| Compound | Space group | Case | Theory | Remark | Result | measured |
|---|---|---|---|---|---|---|
| BaHgGe | P63/mmc | - | SevenNet-0 (machine-learned potential) | without LO-TO splitting | top optical phonon 122 cm⁻¹ | - |
| C2I4O2Pt2 | #15 | at 4 GPa | rVV10 | - | volume 23.8 Å³ per atom | - |
| Al4CO4 | Cmc21 | +1% uniaxial strain along [100] | HSE06 | - | lattice constant a 5.791 Å; lattice constant b 8.517 Å; lattice constant c 9.068 Å; density 2.731 g/cm³; mean distance to the nearest neighbour 1.802 Å; shortest distance from C to its first shell of neighbours 1.904 Å | Al4CO4 (Cmc21): a = 5.76, b = 8.537, c = 9.121 Å (diffraction, on the paper's own axes) |
| Cd2HgS2Te | #8 | at 3 GPa | HSE06 | - | calculated band gap 1.03 eV | - |
| VCr5RhNi | #25 | - | PET-OMat-S (machine-learned potential) | - | lowest optical phonon at the zone centre (negative if imaginary) 121.1 cm⁻¹ | - |
| Ag2CdSnSe3Te | #8 | - | N12 | - | shear modulus (Hill average) 14.33 GPa; Young's modulus (Hill average) 38.85 GPa; Poisson's ratio (Hill average) 0.355; longitudinal speed of sound in a polycrystal 3.316 km/s; transverse speed of sound in a polycrystal 1.572 km/s; elastic Debye temperature 171.3 K | - |
| HfZr3Ti3Tl | #156 | - | LDA | - | calculated band gap 0.00 eV | - |
| AlB2-type tantalum diboride | - | +3% biaxial strain in the (10-10) plane | MS2 | - | reflectance at 589 nm 72.97 %; refractive index at 589 nm 1.783; extinction coefficient at 589 nm 4.318; refractive index at 193 nm 2.242; extinction coefficient at 193 nm 1.959 | - |
| CrFe3 | #166 | - | BLYP | doubtful | density of states within about 0.2 eV of the Fermi level 1.018 states/eV per atom; mean Fermi velocity 2.963 10⁵ m/s; spin polarisation near the Fermi level 23.66 %; largest spin moment on one atom 2.208 μB | - |
| Rb2LiCdF6 | #225 | -0.5% biaxial strain in the (001) plane | PBEsol | - | volume 14.7 Å³ per atom | - |
| Ba2LaTaO6 | R-3 | +1.5% uniaxial strain along [1-100] | r2SCAN | - | volume 16.2 Å³ per atom | - |
| Zr2IrCo | #166 | - | HSE06 | - | calculated band gap 0.00 eV | - |
| ErMoN2 | #166 | - | r2SCAN | not the ground state; doubtful: the cell isn't fully relaxed | net moment 0.70 μB per atom | - |
| PuGa | #221 | - | PBEsol | doubtful | energy of formation -0.37 eV per atom | - |
| ordered Au4AgIn0.5Ga0.5 | #10 | - | PET-MAD-S 1.6 (machine-learned potential) | - | volume 17.8 Å³ per atom | - |
| IGZO | #160 | +1.5% biaxial strain in the (11-20) plane | PBEsol | - | volume 11.9 Å³ per atom | - |
| La3Mg4Lu | #123 | +0.75% biaxial strain in the (001) plane | r2SCAN+D4 | - | volume 29.8 Å³ per atom | - |
| W16AgAu | #12 | - | PBEsol | - | volume 15.9 Å³ per atom | - |
| Nb2RuIrO8 | #44 | +1.5% biaxial strain in the (001) plane, other dimensions held | TM | - | calculated band gap 0.00 eV | - |
| CrFePt6 | #123 | - | rMS-RPBEl | - | volume 14.5 Å³ per atom | - |
| Ag2TiWO6 | #146 | - | LDA | doubtful: it includes the strain energy of another functional's geometry | energy of formation -2.02 eV per atom | - |
| CoIrAgAl3 | #139 | - | HSE06 | doubtful: it includes the strain energy of another functional's geometry | energy of formation -0.54 eV per atom | - |
| Ir6NiRu | #65 | -1.2% biaxial strain in the (001) plane | r2SCAN | - | longest distance from Ru to its first shell of neighbours 2.712 Å; strain normal to the (001) plane 0.808 % | - |
| HfPtGe | P63mc | - | WC | - | density of states within about 0.2 eV of the Fermi level 0.250 states/eV per atom | - |